When P_Se (6-fold site) in Sb2Se2Te (R3m) (substituted fraction x = 1/14) is calculated with PBEsol+D3(BJ) (remark: doubtful: it includes the strain energy of another functional's geometry), the substitution energy E_sub is 1.10 eV. We ran hybrid DFT (HSE06) on Ga_Sn in SnPbS2 (P-1) (substituted fraction x = 1/8) (remark: doubtful: it includes the strain energy of another functional's geometry) and found that its substitution energy E_sub is 0.47 eV. When a neutral Hf vacancy in ScHf2Fe9 (R-3m) (36-atom cell) is calculated with DFT (r2SCAN), the mean density of states in a window of roughly ±0.4 eV centred on EF is 0.643 states/eV per atom, the spin polarization near EF is -42.32 %, the net spin magnetic moment per cell is 57.33 Bohr magnetons and the max. atomic spin moment ms is 2.689 Bohr magnetons. We ran hybrid DFT (HSE06) on Li substituting for In in wurtzite InP (P63mc) (1 in 18) and found that its calculated max. energy gap near EF is 1.454 eV and its calculated ε(lowest unoccupied) − ε(highest occupied) is 0.000 eV. Measurements on InP (P63mc) find a band gap of 1.42 eV (nanostructure, 300 K, photoluminescence). When the (010) face of Zn2HgTe3 (Cc) (t_film = 19.8 Å) is calculated with PBEsol+D3(BJ), the calculated minimum direct band gap is 1.025 eV. We ran HSE06+D3 on KN2O2SF5 (P21/m) and found that its calculated max. energy gap near EF is 5.591 eV and its calculated ε(lowest unoccupied) − ε(highest occupied) is 5.591 eV. We ran DFT-PBEsol on N substituting for Se in Sc2CuSe (P21/m) (1 in 8) (remark: doubtful: it relaxed to a cell whose proportions differ from the given one's by over 8%) and found that its substitution energy E_sub is 0.11 eV. When FeUC2 (P4/nmm) is calculated with DFT-PBEsol, the mean density of states in a window of roughly ±0.4 eV centred on EF is 1.176 states/eV per atom. We ran DFT (r2SCAN) on W5Nb2Ta2 (Immm) and found that its mean bond length at the Ta site for 14-fold coordination is 2.988 Å. We ran hybrid DFT (HSE06) on Bi2CuKCs4 (R-3m) and found that its ΔHf is -0.34 eV atom⁻¹. We ran v2-sregTM on the (001) surface of RuPd2NiGe2 (P42/nmc) (19.1 Å film) and found that its E_vac − EF is 4.68 eV. We ran DFT (r2SCAN) on the (110) surface of Sr2MgBi2 (Cmc21) (9.4 Å film) and found that its conduction band minimum below the vacuum level is 2.38 eV. When the (110) face of SnNiPtSc (F-43m) (t_film = 6.8 Å) is calculated with SOGGA, the calculated band-gap energy is 0.00 eV. When Se_B in Al3Co20B6 (Fm-3m) (substituted fraction x = 1/6) is calculated with DFT-PBEsol (remark: doubtful), the net spin magnetic moment per cell is 15.78 Bohr magnetons. When NiV2Si2 (C2/m) is calculated with DFT (r2SCAN), the smallest interatomic separation is 2.156 Å. We ran HISS on Se_P in ZnY8P3Te4 (R-3m) (substituted fraction x = 1/6) and found that its mean density of states in a window of roughly ±0.4 eV centred on EF is 0.318 states/eV per atom.